Calculated properties

compound & symmetry & system & theory & remark & result & measured \\
\hline
HfZr2GeO8 & P2/m & - & MACE-MPA-0 (machine-learned potential) & - & formation energy -2.91 eV/atom & - \\
InNa2AgO2 & I4mm & - & PBEsol & doubtful & elastic constant C44 5.67 GPa; Poisson's ratio (Hill average) 0.354; longitudinal speed of sound in a polycrystal 3.414 km/s; transverse speed of sound in a polycrystal 1.623 km/s; elastic Debye temperature 211.9 K & - \\
Ge2SbGaSe5 & P3m1 & - & vdW-DF-C09 & - & formation energy -0.35 eV/atom & - \\
Ca3Ga & Fm-3m & - & PBEsol & - & bulk modulus 26 GPa & - \\
Si5Ge7 & Cm & - & GFN1-xTB (tight binding) & - & bulk modulus 77 GPa & - \\
Cs2Pb2Br3I3 & Pmmm & - & PBEsol & - & volume 44.7 Å³/atom & - \\
LiTaS3 & R3c & - & HSE06@PBE & - & calculated smallest direct gap 1.887 eV & - \\
NaSbBr4 & - & sheet, on the lattice of AgSbBr4 & HSE06 & - & calculated smallest direct gap 2.976 eV & - \\
LuTeF & R-3m & - & PBEsol & - & bulk modulus 65 GPa & - \\
Sc2AgGeN4 & P-6m2 & sheared by +2.25% between the [0001] and [11-20] axes & PBE & - & calculated band gap 0.00 eV & - \\
LiGaVS4 & Imma & - & PBE & doubtful: it includes the strain energy of another functional's geometry & formation energy -0.87 eV/atom & - \\
Sr2MgOsO6 & Fm-3m & - & PBEsol & - & density of states within about 0.2 eV of the Fermi level 0.428 states/eV per atom; spin polarisation near the Fermi level 46.94 %; largest spin moment on one atom 1.104 μB & - \\
WMo2Ni2 & C2/m & +2% uniaxial deformation along [100] & revPBE & - & density of states within about 0.2 eV of the Fermi level 0.751 states/eV per atom & - \\
TiPS3 & R-3 & ε_biax = -1% in the (0001) plane & PBE+D3(BJ) & - & strain normal to the (0001) plane 0.870 % & - \\
anatase hafnia & - & - & SevenNet-0+D3(BJ) (machine-learned potential) & - & volume 14.0 Å³/atom & HfO2 (P21/c): volume 11.53 Å³/atom (diffraction) \\
Cu2InAlO4 & C2/m & +1% axial strain along [100] at fixed cross-section & PBE & - & energy relative to the unstrained cell 1.410 meV/atom; uniaxial stress, positive in tension 3.618 GPa & - \\